DFT results

We ran r²SCAN on NbTiScB6 [No. 183] and found that its density is 5.06 g/cm³, its energy above competing phases is 6 meV/atom, its cohesive energy is 6.80 eV/atom and its states at Fermi level is 0.11 per eV per atom.
When TlLu2C [No. 194] is calculated with r²SCAN, the shear modulus is 51 GPa and the Young's modulus is 127 GPa.
We ran r2SCAN+rVV10 on Rb2GeSbOS3I [No. 4] and found that its density is 3.70 g/cm³ and its cohesive energy is 3.54 eV/atom.
We ran r²SCAN on NbMo2Al [Fm-3m] and found that its bulk modulus is 203 GPa.
When copper dialuminide [No. 64] is calculated with r2SCAN+rVV10, the bulk modulus is 104 GPa. As measured, CuAl2 (I4/mcm) has a bulk modulus of 117 GPa (powder, equation of state fit).
We ran r2SCANh on Ta3CuO8 [No. 51] and found that its volume is 12.1 Å³/atom.
We ran r2SCAN with independent particles and HSE06's gap on Ta2Lu3NaRb4O12 [No. 18] (gap: HSE06, wavelength: 589, thickness: 500) and found that its spread of the onset of absorption between polarisations is 0.10 eV, its absorption coefficient at 589 nm is 0.00 per μm, its limiting solar efficiency of a film 500 nm thick is 0.0 %, its electronic permittivity by independent particles is 3.28 and its Abbe number is 40.7.
When Fe4O5 [No. 4] is calculated with r2SCAN+U, the energy of formation is -1.55 eV/atom.